Calculated properties

| Formula | Symmetry | System | Theory | Result | measured |
|---|---|---|---|---|---|
| ZrTiSi4 | F222 | (110) surface, 8.6 Å film | DFT (PBEsol) | calculated band gap 0.00 eV | - |
| AuSbTe₂ | R3m | - | MACE-MPA-0 (machine-learned potential) | shear modulus (Hill average) 12.51 GPa; Young's modulus (Hill average) 31.82 GPa; elastic constant C11 55.77 GPa; elastic constant C12 18.57 GPa; elastic constant C13 12.86 GPa; elastic constant C33 25.78 GPa | - |
| orthorhombic GeS | Pnma | sheet, 4 layers | HSE06@PBE | electron affinity 3.35 eV | GeS (Pnma): electron affinity = 4.11 eV (photoemission ionisation energy minus band gap) |
| Ba₂PdO₃ | Immm | neutral v_Pd center, 30-atom cell, from the pure elements | DFT (PBE) | formation energy 1.16 eV | - |
| ScSi2TaO8 | I-4m2 | - | HSE06 hybrid DFT | calculated widest gap near the Fermi level 5.287 eV; calculated gap between filled and empty levels 5.287 eV | - |
| (100) GaAlN₂ surface | Pmn2₁ | 9.4 Å film | HSE06@PBE | ionization potential 6.78 eV | - |
| TiSnSe4 | P3m1 | Al substituting for Sn, 1 in 4 | rVV10 | lattice constant a 3.728 Å; lattice constant c 12.15 Å; mean distance from the doped site to its 6 nearest neighbours 2.602 Å; change in volume per atom -3.286 % | - |
| InGaAlN₃ | P3m1 | neutral v_Al center (site 1 of 2), 36-atom cell | DFT (PBEsol) | mean outward shift of the defect site's first shell of neighbours 0.364 Å; largest shift of a host atom 0.395 Å | - |
| (001) rock-salt magnesium sulfide surface | - | 7.8 Å film | HSE06@PBE | ionization potential 6.23 eV | - |
| (100) CoPtGeSi surface | P2₁ | 4.8 Å film | DFT (PBE) | density of states within about 0.2 eV of the Fermi level 0.874 states/eV per atom | - |
| Hf3Si3P8 | Imm2 | neutral P vacancy (site 2 of 4), 28-atom cell | DFT (PBEsol) | density of states within about 0.4 eV of the Fermi level 0.349 states/eV per atom | - |
| TaWCN | Pmm2 | O_N center, under -2% of biaxial strain in the (001) plane (on the ordered crystal's own axes), 12.5% O | DFT (PBE) | density of states within about 0.4 eV of the Fermi level 0.086 states/eV per atom | - |